HSE06 hybrid DFT gives Sc₃Pb (No. 194) a G_Hill of 34.14 GPa, a Young's modulus (Voigt–Reuss–Hill average) of 87.59 GPa, a c11 of 99.42 GPa, a c12 of 52.64 GPa, a c13 of 46.60 GPa and a c33 of 115.4 GPa.

HSE06 hybrid DFT predicts that Cs₃Au₂I (No. 71) has an enthalpy of formation of -0.75 eV/atom.

AM05 predicts that Y₂PdSn₃ (No. 8) (lattice fixed to that of Ca₂PdSn₃) (remark: doubtful: a control may not isolate what it is meant to, or may not be quite as described) has a D(E) averaged from about 0.2 eV below to about 0.2 eV above E_F of 0.500 states/eV per atom.

r2SCAN meta-GGA predicts that Cu3Au-type VIr₃ has a D(E) averaged from about 0.4 eV below to about 0.4 eV above E_F of 0.594 states/eV per atom.

AM05 gives SrMgCd₂Zn₂ (No. 164) a volume per atom of 22.4 Å^3/atom.

r2SCAN+SOC gives W₂MnRu (No. 225) a D(E) averaged from about 0.2 eV below to about 0.2 eV above E_F of 1.013 states/eV per atom, a largest single-site spin moment (m_max) of 2.491 Bohr magnetons and a maximum on-site orbital magnetic moment (absolute value) of 0.049 Bohr magnetons.

PBE0 predicts that NaAlAsH (P63mc) (at 6 GPa) has a volume per atom of 16.4 Å^3/atom.

r2SCAN meta-GGA predicts that MnP-type NiSi (Pnma) (-2% uniaxial strain along [100]) has a lowest optical-branch frequency at the BZ center (negative for an imaginary mode) of 156.2 cm^-1.

GAM predicts that Ba₃Sc₄O₉ (No. 148) has an enthalpy of formation of -2.82 eV/atom.

HSE06 hybrid DFT predicts that SrB₂PtO₆ (No. 148) ((11-20) biaxial strain, ε_∥ = +3%, ε_⊥ = 0) has a theoretical VBM–CBM gap of 3.82 eV.

In experiments on AlN (P63mc), the volume is 10.43 Å³/atom (diffraction). DFT-LDA predicts that AlN (Fm-3m) has a volume per atom of 8.1 Å^3/atom.

PET-OMAD-S (machine-learned potential) predicts that Ta₄Nb₄NiPd₃ (No. 107) (pressurized to 3 GPa) (remark: without LO-TO splitting) has a maximum zone-center phonon frequency (no LO-TO splitting) of 228 cm^-1.

DFT (PBEsol) predicts that La₃CuO₆ (No. 10) has a harmonic mean of the directional hole effective masses of 2.383 mₑ, a G_Hill of 54.57 GPa, a Young's modulus (Voigt–Reuss–Hill average) of 143.7 GPa, a VRH Poisson's ratio of 0.316, a polycrystalline P-wave velocity of 5.543 km s⁻¹ and a speed of sound (shear waves, polycrystal) of 2.874 km s⁻¹.

PBEsol+D3(BJ) predicts that zinc-blende BP (F-43m) (+1.5% shear strain between [110] and [001]) has a lowest optical-branch frequency at the BZ center (negative for an imaginary mode) of 821.1 cm^-1.

r2SCAN meta-GGA predicts that Au3Ag (Pmm2) has a resistivity ρ at 300 K of 3.6 micro-ohm cm.

DFT (PBEsol) predicts that TiTaCr₄ (No. 216) has an incompressibility of 239 GPa.